[SOGGA] In4P3Sb (space group Amm2), +1.5% biaxial strain in the (100) plane: average volume per atom = 27.8 A^3/atom
[GGA-PBEsol] Nb3Sb (space group Pm-3n), at 2 GPa: average volume per atom = 17.7 A^3/atom [measured: Nb3Sb (Pm-3n) at ambient pressure: volume = 18.24 Å³/atom (diffraction)]
[PBEsol+D3] CsRbLi4BiSb (space group Pmm2, #25), pressure: 8 GPa: average volume per atom = 22.5 A^3/atom
[SevenNet-l3i5 (machine-learned potential)] Cs2ZrBr5I (space group I4mm, #107): average volume per atom = 40.9 A^3/atom
[r²SCAN] Mg2OS (space group Pmmn, #59), pressure: 4 GPa: average volume per atom = 13.3 A^3/atom
[HISS+SOC] Ga2Zn (space group C2/m): average volume per atom = 16.9 A^3/atom
[SevenNet-l3i5 (machine-learned potential)] Na2PbCdCl6 (space group R3, #146): average volume per atom = 27.8 A^3/atom
[GGA-PBEsol] L12 Ni3Co (space group Pm-3m): average volume per atom = 10.4 A^3/atom
[GGA-PBEsol] Sr2Cu2In (space group Immm, #71): average volume per atom = 24.5 A^3/atom
[HISS] La6BiS12 (space group R-3, #148): average volume per atom = 27.4 A^3/atom
[vdW-DF3-opt2] LaIr2Ga2 (space group I4/mmm): average volume per atom = 18.6 A^3/atom
[PET-OMAD-S (machine-learned potential)] CuAgCdSnSSe3 (space group P1): average volume per atom = 24.6 A^3/atom
[GGA-PBEsol] CsO (space group Cmce, #64), +0.75% uniaxial deformation along [010]: average volume per atom = 25.3 A^3/atom [measured: unstrained CsO (Immm): volume = 26.11 Å³/atom (diffraction)]
[r²SCAN] LiZrPdIn (space group F-43m): average volume per atom = 17.2 A^3/atom
[r2SCAN+D3(BJ)] Hf2ZrS4Te2 (space group P3m1, #156), pressure: 1 GPa: average volume per atom = 24.3 A^3/atom
[r²SCAN] Ga2AlAsS3 (space group Cm, #8): average volume per atom = 22.5 A^3/atom